Calculated properties

Compound, Space group, Case, Method, Result, lab value
hexagonal VNbC2, P-6m2, -, PBE, mass per unit volume 6.738 g/cc; average distance from each atom to its closest neighbor 2.137 Å; length of lattice vector a 3.044 Å; c 10.31 Å; average nearest-neighbor distance at the 6-coordinate V site 2.128 Å, -
rhombohedral PbSnSb2, R3m, at p = 2 GPa, vdW-DF-C09, calculated band gap 0.00 eV, -
monoclinic RuCo4Si10, C2/m, -, PET-OMat-S (machine-learned potential), incompressibility 157 GPa, -
coesite (silica), -, (001) plane strained biaxially by +1.5%, r2SCAN, calculated E_g (direct) 6.514 eV, "unstrained SiO2 (P42/mnm): optical gap 8.75 eV (single crystal, 290 K, optical absorption threshold)"
hexagonal HfNbN2, P-6m2, (0001) plane strained biaxially by +1%, PET-OMat-S (machine-learned potential), volume 11.4 Å3/atom, -
trigonal platinum dibismuthide, P31m, -, PBEsol, volume 25.5 Å3/atom, PtBi2 (Pa-3): volume 25.08 Å³/atom (diffraction)
hexagonal ordered CuIn0.5Ga0.5O2, P-6m2, -, MACE-MPA-0 (machine-learned potential), formation enthalpy -1.33 eV/atom, -
orthorhombic ordered Ba0.5Sr0.5Zr0.5Ti0.5O3, Pmmm, -, SevenNet-0 (machine-learned potential), formation enthalpy -3.19 eV/atom, -